First-principles data

As measured, BeY2O4 (Pnma) has a volume of 12.98 Å³/atom (diffraction). According to r2SCAN, orthorhombic BeY2O4 [Pnma] has a volume per atom of 13.0 Å³ per atom.

At the r2SCAN+rVV10 level, AlCrO4F [P63/mmc] shows a volume per atom of 13.1 Å³ per atom.

According to r2SCAN, monoclinic FeSrAsO [P21/m] has a volume per atom of 17.0 Å³ per atom.

According to r2SCAN, monoclinic RbLiN2O6 [Pc] has a volume per atom of 14.3 Å³ per atom.

At the HSE06 level, rhombohedral MoGaO3 [R-3] shows a volume per atom of 10.8 Å³ per atom.

According to r2SCAN, rhombohedral UFe6O12 [R-3] has a volume per atom of 10.7 Å³ per atom.

At the r2SCAN level, orthorhombic Mo2ZrN4 [Pbcm] shows a volume per atom of 11.3 Å³ per atom.

According to r2SCAN+rVV10, monoclinic Mn4Tl4KCs7Br12Cl12 [C2] has a volume per atom of 32.0 Å³ per atom.

According to r2SCAN, orthorhombic Mn3ScSi [Cmcm] has a volume per atom of 15.1 Å³ per atom.

According to r2SCAN, hexagonal Mn3Nb3GeSiB [P-6] has a volume per atom of 13.8 Å³ per atom.

At the r2SCAN+rVV10 level, Zn3Fe2Al4Te12 [I-42m] shows a volume per atom of 29.8 Å³ per atom.

According to r2SCAN, monoclinic AlMgGeN3 [P21] has a volume per atom of 11.2 Å³ per atom.

According to r2SCAN, orthorhombic IrZrYO6 [Pbca] has a volume per atom of 11.9 Å³ per atom.

According to HSE06+D3, orthorhombic chlorine azide [Pbcm] has a volume per atom of 20.5 Å³ per atom.

As measured, Rh2Ho (Fd-3m) has a volume of 17.06 Å³/atom (diffraction). According to r2SCAN, cubic Rh2Ho [Fd-3m] has a volume per atom of 17.3 Å³ per atom.

At the r2SCAN level, monoclinic Ba2SiSb6 [P21/m] shows a volume per atom of 34.6 Å³ per atom.

When CaSnO3 (R-3) is measured, the volume is 13.29 Å³/atom (diffraction). According to r2SCAN, CaSnO3 [R-3] has a volume per atom of 13.4 Å³ per atom.

According to r2SCAN+rVV10, hexagonal Zr2YTe3 [P63/mmc] has a volume per atom of 25.5 Å³ per atom.

According to r2SCAN, monoclinic RuPdYO5 [P21/c] has a volume per atom of 11.9 Å³ per atom.

At the r2SCAN level, Sc4AlN5 [I4/m] shows a volume per atom of 10.8 Å³ per atom.

According to r2SCAN, monoclinic Mo2V [C2/m] has a volume per atom of 14.8 Å³ per atom.

At the r2SCAN level, tetragonal OsCs3O4 [I4/mmm] shows a volume per atom of 23.2 Å³ per atom.

According to r2SCAN, tetragonal TiScSi [P4/nmm] has a volume per atom of 18.2 Å³ per atom.

According to r2SCAN, monoclinic Zn2AgF6 [P21/c] has a volume per atom of 12.5 Å³ per atom.